Simulation summary

- tetragonal W2Nb(001) (I4/mmm, no. 139), 4.8 Å film: DFT (PBEsol) E_vac − E_F 4.06 eV
- monoclinic Ta5HfN6 (C2/m, no. 12): SevenNet-0 (machine-learned potential) atomic volume 11.0 Å^3/atom
- Bi2Te3 (R-3m), sheet, 2 layers: HSE06 hybrid DFT CBM depth below vacuum 4.34 eV; vs expt.: Bi2Te3 (R-3m): electron affinity 5.2 eV
- half-Heusler PtTiGe(110) (F-43m, no. 216), 6.3 Å film: HSE06 hybrid DFT calculated energy gap 0.00 eV
- Cu2CdTiS4 (I-42m): PET-OMat-S (machine-learned potential) Voigt–Reuss–Hill shear modulus 19.18 GPa, Young's modulus (Voigt–Reuss–Hill average) 52.85 GPa, stiffness matrix element C11 89.98 GPa, stiffness matrix element C12 65.96 GPa, stiffness matrix element C13 62.92 GPa, stiffness matrix element C33 87.22 GPa
- GaAlSb2 (P3m1), neutral Sb-on-Ga antisite (site 2 of 3), 36-atom cell: DFT (PBEsol) average outward displacement of the defect's nearest neighbors 0.269 Å, largest displacement magnitude among host-lattice atoms 0.280 Å
- tetragonal GeSiO4(100) (P-421m, no. 113), 8.6 Å film: r2SCAN meta-GGA (remark: doubtful: it includes the strain energy of another functional's geometry) surface energy 1.28 J m⁻²
- Ni2AlSb (Pmm2), (110) surface, 4.8 Å film: PET-OMat-S (machine-learned potential) surface energy 0.56 J m⁻²
- clausthalite (PbSe): DFT (PBE) a 6.219 Å; vs expt.: a = 6.124 Å (halite, 298 K)
- tetragonal perovskite HfSrO3(100), 8.6 Å film: HSE06@PBE calculated smallest valence-to-conduction band gap at the same k-point 5.301 eV; vs expt.: HfSrO3 (Pnma): band gap 6.1 eV (film, spectroscopic ellipsometry)
- Co2PdNi (Pmmm), (110) surface, 8.3 Å film: SevenNet-0 (machine-learned potential) surface energy 1.50 J m⁻²
- wurtzite GaAs(11-20) (P63mc, no. 186), 8.0 Å film: DFT (PBEsol) ionization energy 5.23 eV; vs expt.: GaAs (F-43m): ionisation energy 5.56 eV
- HfIr3 (Pm-3m), neutral Ir-on-Hf antisite, 32-atom cell, Hf-rich: DFT (PBE) (remark: doubtful) ΔE_f 4.48 eV
- monoclinic Y2CaTe3Se (Pm, no. 6): PET-OMat-S (machine-learned potential) isotropic aggregate V_S 2.146 km s⁻¹, Debye temperature from elastic constants 220.6 K
- tetragonal Ga4InAs5(100) (I-4, no. 82), 4.6 Å film: DFT (PBEsol) CBM depth below vacuum 4.26 eV
- LaSiGeTaO8 (I-4m2): MACE-MPA-0+D3(BJ) (machine-learned potential) ΔE_f -2.81 eV atom⁻¹
- HfSSe (C2/m), sheet, 1 layer: DFT-LDA electron band mass 0.33 m_e
- HfO2 (Pbca), (001) surface, 5.0 Å film: DFT (PBEsol) avg. NN distance r_NN 2.010 Å, z_max − z_min of the slab's atomic positions 4.214 Å, minimum interatomic distance 1.952 Å
- monoclinic ZnLi2GeO4(010) (C2/m, no. 12), 4.4 Å film: PBE+D3 calculated smallest valence-to-conduction band gap at the same k-point 1.629 eV
- FeCoNi (P3m1): EAM (force field) lowest Γ-point phonon frequency excluding acoustic modes (imaginary reported as negative) 101.3 cm⁻¹
- orthorhombic Pt2GeSi(100) (Pmn21, no. 31), 5.5 Å film: DFT (PBE) surface energy 1.23 J m⁻²
- rhombohedral InAuTe2 (R3m, no. 160), Br dopant on a Te site (Br_Te) (next to 3 Au and 1 In), 1 in 14: SevenNet-l3i5 (machine-learned potential) energy of substitution -0.09 eV
- tetragonal BiGaSr6O2 (P4/mmm, no. 123): SevenNet-l3i5 (machine-learned potential) B_0 29 GPa
- monoclinic GaIn3Se3S (Cm, no. 8), two-dimensional crystal, 1 layer: r2SCAN+D4 (remark: doubtful) ionization energy 6.24 eV
- cubic Ru2TaSc(110) (Fm-3m, no. 225), 8.9 Å film: DFT-LDA (remark: doubtful: it includes the strain energy of another functional's geometry) surface energy 2.83 J m⁻²
- Ge2SiC (R3m), (11-20) surface, 5.3 Å film: DFT-LDA surface energy 0.90 J m⁻²
- Ni2Ge (Pnma), (010) surface, 3.8 Å film: DFT (PBEsol) avg. NN distance r_NN 2.390 Å, z_max − z_min of the slab's atomic positions 2.195 Å, minimum interatomic distance 2.353 Å
- monoclinic ZnMgGeO4 (C2/m, no. 12): rigid-ion Morse (force field) atomic volume 11.2 Å^3/atom
- rhombohedral AlInSc2O6 (R3, no. 146), Mo dopant on an In site (Mo_In), 1 in 4: DFT (PBE) M_tot per cell 3.001 μ_B, max. atomic spin moment m_s 2.252 μ_B
- monoclinic In2ZrHf(010) (P21/m, no. 11), 10.2 Å film: DFT-LDA E_vac − E_F 4.11 eV
- hexagonal MoWS4 (P-6m2, no. 187): HSEsol calculated energy gap 1.34 eV; vs expt.: MoWS4 (alloy, P63/mmc): band gap 1.4 eV (photoluminescence at ambient conditions)
- trigonal Pt4SeS7 (P3m1, no. 156), two-dimensional crystal, 2 layers: PBE+D3(BJ) (remark: doubtful) ionization energy 5.54 eV